Simulation summary

1. Ti4NbCo5 (P4/mmm), -1.6% biaxial strain in the (100) plane: PBEsol (remark: doubtful) electronic density of states near the Fermi level (within about 0.2 eV) 1.044 states/eV per atom, spin polarisation in the vicinity of the Fermi level 13.04 %, largest local magnetic moment (spin contribution) 0.636 μB, strain energy 0.669 meV atom⁻¹
2. Ba2Zn2Sn (C2/c): PBEsol electronic density of states near the Fermi level (within about 0.2 eV) 0.691 states/eV per atom, Voigt–Reuss–Hill shear modulus 13.87 GPa, Hill-averaged Young's modulus 36.55 GPa, polycrystalline Poisson's ratio ν (Hill average) 0.318, polycrystalline P-wave velocity 2.945 km s⁻¹, isotropic aggregate VS 1.521 km s⁻¹
3. Pb2BeZnSe4 (Pmmm): revTPSS electronic density of states near the Fermi level (within about 0.2 eV) 0.267 states/eV per atom
4. L12 PdCu3 (Pm-3m), +1.5% uniaxial strain along [110], other dimensions held: HSE06 (remark: doubtful: the k-mesh, or the interpolation on it, may be too coarse) electronic density of states near the Fermi level (within about 0.2 eV) 0.262 states/eV per atom, average band velocity magnitude at EF 9.931 10⁵ m/s
5. Ti4Si3Ge (P2/m): LDA electronic density of states near the Fermi level (within about 0.2 eV) 0.547 states/eV per atom
6. AlMo5 (Cmmm): r2SCAN+rVV10 electronic density of states near the Fermi level (within about 0.2 eV) 0.788 states/eV per atom
7. C40 VSi2: r2SCAN electronic density of states near the Fermi level (within about 0.2 eV) 0.545 states/eV per atom, Voigt–Reuss–Hill shear modulus 162.5 GPa, Hill-averaged Young's modulus 378.9 GPa, elastic tensor component C11 399.5 GPa, elastic tensor component C12 57.06 GPa, elastic tensor component C13 80.06 GPa [experiment: shear modulus 142 GPa, Young's modulus 331 GPa, C11 357.8 GPa (experimental value quoted from Chu et al. 1996), C12 50.6 GPa (experimental value quoted from Chu et al. 1996), C13 68.1 GPa (experimental value quoted from Chu et al. 1996)]
8. Al2CuGeO5 (P3m1): rev-vdW-DF2 (remark: doubtful: the cells may be in different spin or electronic states, so their differences needn't come from the stated change) electronic density of states near the Fermi level (within about 0.2 eV) 0.430 states/eV per atom
9. Ru5Ni3 (Cmmm): LDA electronic density of states near the Fermi level (within about 0.2 eV) 1.300 states/eV per atom
10. SrCu2GeSb2 (P-3m1), +2% biaxial strain in the (0001) plane, other dimensions held: vdW-DF-C09 electronic density of states near the Fermi level (within about 0.2 eV) 0.133 states/eV per atom
11. Ta2W3Mo2 (R-3m), -2% biaxial strain in the (0001) plane: HSE12s electronic density of states near the Fermi level (within about 0.2 eV) 0.254 states/eV per atom, strain energy 17.30 meV atom⁻¹, mean in-plane stress (negative in compression) -8.476 GPa
12. Lu2BiO2 (I4/mmm), at 8 GPa: HSE06 electronic density of states near the Fermi level (within about 0.2 eV) 0.084 states/eV per atom